First-principles data

Compound  Symmetry  System  measured  Theory  Remark  Result
Mn3Pd4In  I4/mmm  -  -  r2SCAN  not the ground state; doubtful: it includes the strain energy of another functional's geometry  E_form -0.51 eV per atom
AlCo2Fe  P4/mmm  -  AlCo2Fe (alloy, Pm-3m): formation enthalpy -90 kJ/mol (298 K, high-temperature direct synthesis calorimetry)  rMS-RPBEl  doubtful: it includes the strain energy of another functional's geometry  E_form -0.41 eV per atom
SnCr4  I4/m  -  -  r2SCAN  -  elastic tensor component C33 386.6 GPa; elastic tensor component C44 123.4 GPa; ν (Hill average) 0.278; isotropic aggregate VP 6.711 km s⁻¹; S-wave velocity of the polycrystalline material 3.724 km s⁻¹; Debye characteristic temperature from elastic data 525.4 K
Sn2Y  Cmcm  -1.2% biaxial strain in the (001) plane  -  LDA  -  atomic volume 24.4 Å^3/atom
Bi2Te3  C2/m  at 2 GPa  -  LDA  -  DOS within ~0.2 eV of EF 0.087 states/eV per atom
ordered Al0.8Ga0.2Sb  I-4  -  -  PBEsol+D3  -  atomic volume 29.1 Å^3/atom
TiMo2Ru3  P-6m2  -  -  PBEsol  -  DOS within ~0.2 eV of EF 1.191 states/eV per atom
Al2MgCaO5  Cm  -  -  HSE06  -  theoretical minimum vertical band gap 4.850 eV; optical transition energy (median) 12.30 eV
AlIr2Mn2Ti2Ge  P-4m2  -  -  PET-OMat-S (machine-learned potential)  -  lowest ω_opt(Γ) (< 0 if imaginary) 116.1 cm-1
Ba2AgTl4Al3  P-4m2  -  -  HSE06  -  DOS within ~0.2 eV of EF 0.360 states/eV per atom
Ca4SbBr5  C2/m  +3% uniaxial strain along [010], other dimensions held  -  PBEsol+D3(BJ)  -  directional harmonic mean hole mass ⟨1/mh*⟩⁻¹ 0.615 m0
Mn2CaC2  Fddd  no spin  -  v2-sregTM  -  DOS within ~0.2 eV of EF 1.034 states/eV per atom